DFT results

[r²SCAN] CdAsP in I212121, no. 24: crystal density = 5.07 g/cc, energy above the convex hull of competing phases = 30 meV atom⁻¹, cohesive energy per atom = 2.59 eV atom⁻¹
[r2SCAN+rVV10] InSe2 in P21/c, no. 14: phonon thermal conductivity κ_ph in the direction where it is highest, from the Boltzmann equation with r2SCAN at 300 K = 3.06 W m⁻¹ K⁻¹
[r2SCAN+U with independent particles and r2SCAN+U's gap, at long wavelengths] MnWO4 in P2/c, no. 13: long-wavelength birefringence in the independent-particle approximation = 0.197, static refractive index in the independent-particle approximation = 2.35 [measured: size of the birefringence 0.13 (hübnerite, single crystal, at 589 nm), refractive index 2.22 (huebnerite, at 589 nm)]
[r2SCAN's bands fitted to HSE06's (with spin-orbit coupling)] Sr4Bi2O in I4mm, no. 107: band-gap energy of the bands employed, from HSE06 with spin-orbit coupling (SOC) = 0.89 eV
[r²SCAN] tetradymite (Bi2Te2S) in R-3m, no. 166: optical dielectric constant calculated with r2SCAN = 20.85
[HSE06, with r2SCAN's spin-orbit correction] Al2SiTe in I-42d, no. 122: computed photodiode band gap = 1.48 eV
[G0W0 with spin-orbit coupling] CaMoO4 in C2/m, no. 12: computed band-gap energy = 7.09 eV [measured: CaMoO4 (I41/a): band gap 4.76 eV (single crystal, optical absorption edge)]
[a fit to the RPA's screening (on r2SCAN's bands)] La3InS6 in R-3: reciprocal screening length = 1.23 Å⁻¹
[perturbation theory (r2SCAN)] ZB InP: ε_∞ (AMSET input) = 9.7
[a photodiode's simulation (drift-diffusion, with HSE06's gap and AMSET on r2SCAN's bands)] β-Ca2SiO4 in P21/c, no. 14 (remark: for evenly absorbed light, since the calculation absorbs none): bandwidth (BW) as a photodiode = 0.08 GHz, saturation current density J_sat = 25.2 A/cm²
[r²SCAN] LaSnO in P4/nmm, no. 129, (1 0 0) slab: vacuum work function = 2.67 eV
[r²SCAN] Y3InN in Pm-3m: electron–phonon coupling constant times mean square phonon energy (r2SCAN, including any spin–orbit correction) = 162 meV², r2SCAN logarithmically averaged phonon energy ħω_log, with the spin-orbit coupling correction if any = 21.4 meV
[r2SCAN+rVV10] Ca3AlAs3 in Pnma, no. 62: mean atomic volume = 24.3 Å³/atom
[Boltzmann equation in the hybrid HSE06] delafossite YCuO2 in R-3m, temperature: 300: average phonon linewidth as a percentage of frequency at 300 K from a BTE calculation at the HSE06 level = 1.54 %, HSE06 BTE fraction of phonon thermal conductivity arising from intermode tunneling at 300 K = 0.45 %
[r2SCAN, intrinsic part, bands filled at 300 K] LiThIr4 in F-43m, no. 216 (remark: without its moments): unconventional spin Hall conductivity (r²SCAN, spin polarisation along the spin flow) = 0 ħ/e S/cm, spin-Hall conductivity (SHC) at the r²SCAN level = -262 ħ/e S/cm
[HSE06] Nd3BiO6 in Ia-3, no. 206: frequency of the highest optical mode at Γ calculated with the HSE06 hybrid functional, neglecting LO–TO splitting = 537 cm⁻¹
[phonons at Γ and the response to a field (r2SCAN+rVV10)] BaZnCl4 in Pnna, no. 52: static relative permittivity supplied to AMSET = 6.6, effective polar-mode energy E_po = 21 meV
[r²SCAN] Ni4CuAl3 in Cmmm, no. 65: mean atomic volume = 11.5 Å³/atom
[Boltzmann equation in r2SCAN] Sc2TeSe2 in Immm, no. 71: r2SCAN BTE coherent share of κ_lat at 300 K = 2.06 %, ratio of largest to smallest principal lattice thermal conductivity at 300 K from the phonon Boltzmann equation at the r²SCAN level = 1.57, lowest principal lattice thermal conductivity at 300 K from the phonon Boltzmann equation with r2SCAN force constants = 4.73 W m⁻¹ K⁻¹, mean relative phonon linewidth at 300 K (r2SCAN) = 2.0 %, Tr(κ_L)/3 at 300 K from DFT (r2SCAN) and the Boltzmann transport equation = 6.31 W m⁻¹ K⁻¹
[r2SCAN+U] CaLaCrVO6 in Pc, no. 7: crystal density = 5.55 g/cc, energy above the convex hull of competing phases = 11 meV atom⁻¹
[AMSET without the carriers' screening of phonons (r2SCAN's bands fitted to HSE06's, with spin-orbit coupling)] Cu2TeSe3 in Cc: relative contribution of polar optical phonons to hole scattering in the pure crystal at 600 K = 87 %, thermoelectric power factor (PF) anisotropy ratio, best/worst axis, with hole doping optimized for the best axis (AMSET, T = 600 K) = 4.1, maximum p-type power factor along the best axis at 600 K from AMSET = 36.1 μW/(cm K²), AMSET electrical conductivity at 600 K for a hole concentration of 10¹⁹ cm⁻³ = 31 S/cm, AMSET carrier mobility at a p-type doping level of 10¹⁹ cm⁻³ and T = 600 K = 20 cm² V⁻¹ s⁻¹
[r²SCAN] CaMg8Cu4 in I4/mmm, no. 139: crystal density = 3.33 g/cc, energy above the convex hull of competing phases = 44 meV atom⁻¹, cohesive energy per atom = 2.48 eV atom⁻¹, DOS at E_F = 0.41 per eV per atom
[HSE06] Ta2SbO6F in Imma, no. 74: computed minimum direct band gap = 3.53 eV
[r²SCAN] low-temperature Ru2Ge3: crystal density = 9.19 g/cc, energy above the convex hull of competing phases = -85 meV atom⁻¹, cohesive energy per atom = 5.17 eV atom⁻¹ [measured: density 9.23 g/cm³ (orthorhombic)]
[r²SCAN] Fe6Co in R-3m, no. 166, (02-21) slab: γ_surf = 2.72 J/m²
[r2SCAN+DMFT at 600 K with J = 0.2 eV and a fixed double counting] Nd2CoN3 in Immm, no. 71, j: 0.2, double counting: fixed, bands: r2scan, kelvin: 600: relative change in ρ at one-tenth of the assumed scattering rate = 68 %
[G0W0@r2SCAN] PbTi2O6 in C2/m, no. 12: G0W0 Fermi surface complexity factor for electrons = 1.2, electron effective mass m* from single-shot GW along the axis of smallest mass = 0.42 m_0, G0W0 electron effective mass along the heaviest direction = 1.53 m_0, assured G₀W₀ conduction-band complexity factor = 1.2, assured DOS mass m_d* for electrons from G₀W₀ = 0.78 m_0
[anisotropic Eliashberg theory in r2SCAN] Ba2AuIn5 in Amm2, no. 38: anisotropic Migdal–Eliashberg critical temperature T_c calculated with r²SCAN = 0.5 K
[HSE06+D3] chalcopyrite CdGeAs2: magnetization M = 0.00 μ_B/atom
[HSE06] Li2MgTiO4 in I-4m2, no. 119: magnetization M = 0.00 μ_B/atom
[r2SCAN+rVV10] Sc4GeTe4 in Ibam, no. 72: heat of formation = -1.23 eV atom⁻¹
[r2SCAN+rVV10] Cs2TeOF4 in Cmcm, no. 63: mean atomic volume = 21.0 Å³/atom [measured: volume 21.96 Å³/atom (diffraction)]